Calculated properties

Al5 Cu3 Pt2 in #123, +1.5% biaxial strain in the (001) plane, other dimensions held
functional: r²SCAN
strain-induced change in total energy: 6.109 meV/atom
mean in-plane stress σ<sub>∥</sub> (positive = tensile): 4.497 GPa

ZrFe6Ge6 in P6/mmm
functional: GGA-PBE
volume per atom: 13.9 A^3/atom
measured: volume = 13.59 Å³/atom (diffraction)

Ni1 O2 Sr1 in #63, no spin
functional: GGA-PBE
remark: doubtful
average DOS within approximately ±0.4 eV of the Fermi level: 0.477 states/eV per atom

Au2 Br3 in #167
functional: PBE+D4
average DOS within approximately ±0.2 eV of the Fermi level: 0.826 states/eV per atom

zirconium titanate in #31, -1% biaxial strain in the (001) plane
functional: GGA-PBEsol
remark: doubtful
harmonic mean of the directional hole effective masses: 3.590 mₑ

L12 Ni<sub>3</sub>Fe in #221
functional: GGA-PBEsol
elastic constant C<sub>44</sub>: 144.9 GPa
largest atomic spin magnetic moment: 2.829 μB
Poisson's ratio ν<sub>H</sub> in the Hill approximation: 0.293
polycrystalline longitudinal sound velocity: 6.339 km s⁻¹
transverse wave speed c<sub>T</sub> in a polycrystalline solid: 3.431 km s⁻¹
Debye temperature from elastic constants: 518.8 K
measured: C44 = 124 GPa (298 K), ordered moment = 2.97 μB (Cu3Au type (L1_2), for Fe, 298 K, neutron diffraction and magnetization); Ni3Fe (phase not stated): Debye temperature = 400 K (calorimetric, approximate value, specific heat)

WReSTe3 in P3m1
functional: revPBE
average DOS within approximately ±0.2 eV of the Fermi level: 0.505 states/eV per atom

Ag1 In1 O1 in #216, on the lattice of NaAgO
functional: SevenNet-0 (machine-learned potential)
remark: without LO-TO splitting
ω<sub>max</sub>(Γ): 193 cm-1